First-principles data

Formula	Space group	Case	expt.	Functional	Result
TiGeSi2N4O2	P1	-	-	SevenNet-l3i5 (machine-learned potential)	bulk modulus 93 GPa
C₃Hf₂Zr	Immm	(001) surface plane, 4.9-Å-thick slab	-	PBE	density of states within about 0.2 eV of the Fermi level 0.518 states/eV per atom
KO3Cl	-	(010) film, about 8 Å thick	-	PBEsol	lattice constant a 4.632 Å; lattice constant b 7.023 Å; mean distance to the nearest neighbour 1.737 Å; height between the outermost atoms 7.789 Å
PtS	P4₂/mmc	(101) surface plane, 12.1-Å-thick slab	bulk PtS (P42/mmc): optical gap 1.4 eV (at an unstated temperature, by diffuse reflectance)	HSE06@PBE	calculated band gap 1.36 eV
B27 SiTi	-	(001) surface plane, 7.4-Å-thick slab	-	PBE	work function 4.07 eV
Th4O4Se3S	I4mm	-	-	PBEsol	volume 18.3 Å³/atom
Hf₂O₈SiTi	Cmm2	neutral missing O atom (site 3 of 4), 24-atom simulation cell	-	PBE	mean outward shift of the defect site's first shell of neighbours 0.058 Å; largest shift of a host atom 0.233 Å
TiTaSiGe	Cm	(010) surface, 5.4 Å film	-	PBE	surface energy 1.68 J/m2